Computed values

At the r2SCAN level, monoclinic MgZn2Au8 [C2/m, No. 12] shows a ΔH_f of -0.25 eV per atom.
According to HSE06, orthorhombic In2B2NAs3 [Amm2, No. 38] (at 9 GPa) has a volume of 15.8 A^3/atom.
At the HSE06 level, rhombohedral SnNS3 [R-3, No. 148] (-1.2% uniaxial strain along [11-20]) shows a density of electronic states g(E) within roughly 0.2 eV on either side of the Fermi level of 0.160 states/eV per atom.
At the r2SCAN level, monoclinic Nb4PbSrO12 [P2/m, No. 10] shows an electron band mass of 0.86 m_e.
At the PBEsol level, monoclinic H4MnO2Cl2 [C2/m, No. 12] (+1.5% uniaxial strain along [001]) (remark: not the ground state) shows a magnetic moment per atom of 0.56 Bohr magnetons per atom.
At the r2SCAN level, hexagonal Ni2Si [P63/mmc, No. 194] (on the lattice of Pt2Si) shows a magnetic moment per atom of 0.03 Bohr magnetons per atom.
According to r2SCAN, cubic CoSe [Fm-3m, No. 225] has a volume of 14.8 A^3/atom. As measured, CoSe (P63/mmc) has a volume of 15.12 Å³/atom (diffraction).
According to r2SCAN, Co2MgSi [Fm-3m] has a bulk modulus B_0 of 188 GPa.